{"compound": "In2NAs", "space_group": "P3m1", "system": "+1% biaxial strain in the (0001) plane", "method": "PBE+D3", "V/N [Å³ per atom]": 22.3}
{"compound": "cubic OZn", "space_group": "F-43m", "system": "biaxially strained by -4.5% in the (110) plane, cell otherwise fixed", "method": "Tersoff (force field)", "strain-induced change in total energy [meV/atom]": 48.79, "average in-plane normal stress (+ tensile, − compressive) [GPa]": -15.69}
{"compound": "SiZr2TiO8", "space_group": "I-4", "method": "PBEsol", "V/N [Å³ per atom]": 10.2}
{"compound": "ScInN2", "space_group": "Pmm2", "system": "+0.75% biaxial strain in the (001) plane", "method": "PBE", "effective mass of electrons [m₀]": 0.22}
{"compound": "hexagonal-diamond Ge", "space_group": "P63/mmc", "system": "-1.2% biaxial strain in the (0001) plane", "measured": "Ge (P63/mmc): a = 3.986, c = 6.577 Å (nanostructure, synchrotron X-ray diffraction); unstrained Ge (cubic, Fd-3m): density = 5.323 g/cm³ (298 K)", "method": "PBEsol", "cell parameter a [angstrom]": 3.958, "c [angstrom]": 6.636, "mass per unit volume [g cm⁻³]": 5.359, "mean nearest-neighbour (NN) spacing [angstrom]": 2.438, "minimum distance from Ge to its nearest neighbors [angstrom]": 2.438, "longest Ge bond length in the first coordination shell [angstrom]": 2.468}
{"compound": "monoclinic Hf3NiSi4", "space_group": "Pm", "method": "PET-OMat-S (machine-learned potential)", "wavenumber of the lowest-lying optical phonon at the Brillouin zone centre (negative if imaginary) [cm-1]": 88.09}
{"compound": "rhombohedral Al2CaO6Sn", "space_group": "R-3", "system": "under 3 GPa", "method": "PBEsol", "mass per unit volume [g cm⁻³]": 4.234, "mean nearest-neighbour (NN) spacing [angstrom]": 1.941, "mean distance between the aluminum site and the 3 closest atoms [angstrom]": 1.875}
{"compound": "orthorhombic BCo", "space_group": "Cmcm", "system": "ε_[100] = +2.4%, uniaxial", "measured": "unstrained BCo (Pnma): volume = 7.86 Å³/atom (diffraction)", "method": "PET-OMat-S (machine-learned potential)", "V/N [Å³ per atom]": 7.9}
{"compound": "hcp Ru", "space_group": "P63/mmc", "system": "+1% equibiaxial strain in (0001)", "method": "PBEsol", "wavenumber of the lowest-lying optical phonon at the Brillouin zone centre (negative if imaginary) [cm-1]": 195.4}
{"compound": "orthorhombic PtS4Sn", "space_group": "Imma", "system": "strained +4.5% in shear between [100] and [010]", "method": "PBEsol", "mean nearest-neighbour (NN) spacing [angstrom]": 2.408, "minimum distance from Sn to its nearest neighbors [angstrom]": 2.552, "longest Sn bond length in the first coordination shell [angstrom]": 2.592}
{"compound": "orthorhombic O2Si", "space_group": "Pna21", "system": "biaxially strained by +3% in the (001) plane, cell otherwise fixed", "method": "SCAN", "remark": "doubtful", "orientationally averaged effective hole mass (harmonic average) [m₀]": 1.769}
{"compound": "tetragonal CoO6RuSb2", "space_group": "P4mm", "method": "r2SCAN", "DOS within ~0.2 eV of E_F [states/eV per atom]": 0.456, "electron spin polarization in an energy window around E_F [%]": -60.92, "largest atomic spin magnetic moment [μB]": 2.740}
{"compound": "trigonal HgSe2Zn", "space_group": "P3m1", "system": "under 1 GPa", "method": "r2SCAN0", "calculated electronic band gap [eV]": 1.22}
{"compound": "WPt", "space_group": "Pmma", "method": "LDA", "enthalpy of formation [eV atom⁻¹]": -0.29}
{"compound": "hexagonal Mn2SeTe", "space_group": "P-6m2", "system": "biaxially strained by +1% in the (11-20) plane, cell otherwise fixed", "measured": "Mn2SeTe (alloy, P63mc): band gap = 2.7 eV (film, UV-visible optical transmission)", "method": "PBE", "calculated electronic band gap [eV]": 0.00}
{"compound": "BiNbO6Sn2", "system": "freestanding sheet, in-plane strain: +3.2%, biaxial", "method": "r2SCAN", "ionization energy [eV]": 5.75}